DFT results

Task: estimate the LDA result for stannite-type Cu₂ZnGeTe₄ (remark: doubtful).
Answer: DOS within ~0.2 eV of EF 0.085 states/eV per atom

Task: estimate the GGA-PBEsol result for MoNi (R-3m, No. 166) (same cell size and shape as MoCu).
Answer: DOS within ~0.2 eV of EF 1.287 states/eV per atom, average Fermi velocity 4.065 10⁵ m/s and max. atomic spin moment ms 0.000 μ_B

Q: What does r²SCAN give for B2 CoGa (Pm-3m)?
A: The DOS within ~0.2 eV of EF is 0.523 states/eV per atom.

Task: estimate the r²SCAN result for CrFeCo₂N₄ (Cm, No. 8) ((001)-plane biaxial strain: -1.5%).
Answer: DOS within ~0.2 eV of EF 0.693 states/eV per atom, energy relative to the unstrained structure 3.890 meV atom⁻¹ and mean in-plane stress (negative in compression) -4.034 GPa

Q: What does LAK give for V2W3 (C2/m)?
A: The DOS within ~0.2 eV of EF is 0.659 states/eV per atom.

Task: estimate the WC result for Co (Im-3m).
Answer: DOS within ~0.2 eV of EF 1.515 states/eV per atom, average Fermi velocity 3.177 10⁵ m/s, spin polarization near the Fermi level -79.99 % and max. atomic spin moment ms 1.790 μ_B
As measured, Co (Im-3m) has an ordered moment of 1.7 μB (film, for Co).

Q: What does r²SCAN give for cubic YSn₃?
A: The DOS within ~0.2 eV of EF is 0.521 states/eV per atom, the average Fermi velocity is 7.778 10⁵ m/s, the VRH shear modulus G is 17.79 GPa, the E_Hill is 48.78 GPa, the C11 is 74.43 GPa and the C12 is 57.11 GPa.

Task: estimate the r²SCAN result for theta-CuGa₂ ((001)-plane biaxial strain: +1.5%).
Answer: DOS within ~0.2 eV of EF 0.260 states/eV per atom, average Fermi velocity 10.89 10⁵ m/s and mean in-plane stress (negative in compression) 1.730 GPa

Task: estimate the PW91 result for T′-phase La₂CuO₄ (remark: doubtful).
Answer: DOS within ~0.2 eV of EF 0.113 states/eV per atom

Q: What does GGA-PBE give for WPdGe (P-62m, No. 189) (same cell size and shape as TiPdGe)?
A: The DOS within ~0.2 eV of EF is 0.783 states/eV per atom.

Q: What does WC give for NbP (P-6m2, No. 187) ((0001)-plane biaxial strain: +1.5%)?
A: The DOS within ~0.2 eV of EF is 0.298 states/eV per atom and the average Fermi velocity is 3.216 10⁵ m/s.

Task: estimate the r²SCAN result for MgPdF₄ (Cmmm, No. 65).
Answer: DOS within ~0.2 eV of EF 0.909 states/eV per atom

Task: estimate the GGA-PBE result for Zr₂TiN₃ (Immm, No. 71).
Answer: DOS within ~0.2 eV of EF 0.390 states/eV per atom

Task: estimate the GGA-PBEsol result for PtAgCuAl (Pmmm, No. 47) (uniaxial strain ∥ [010]: +1.6%).
Answer: DOS within ~0.2 eV of EF 0.367 states/eV per atom, average Fermi velocity 7.134 10⁵ m/s, energy relative to the unstrained structure 0.360 meV atom⁻¹ and σ_uniaxial (tensile > 0) 0.771 GPa

Task: estimate the LDA result for AuIn₄ (I4/mmm, No. 139).
Answer: DOS within ~0.2 eV of EF 0.412 states/eV per atom

Task: estimate the WC result for Co₂Ni (P-3m1, No. 164).
Answer: DOS within ~0.2 eV of EF 0.968 states/eV per atom, average Fermi velocity 3.283 10⁵ m/s, spin polarization near the Fermi level -67.02 % and max. atomic spin moment ms 1.669 μ_B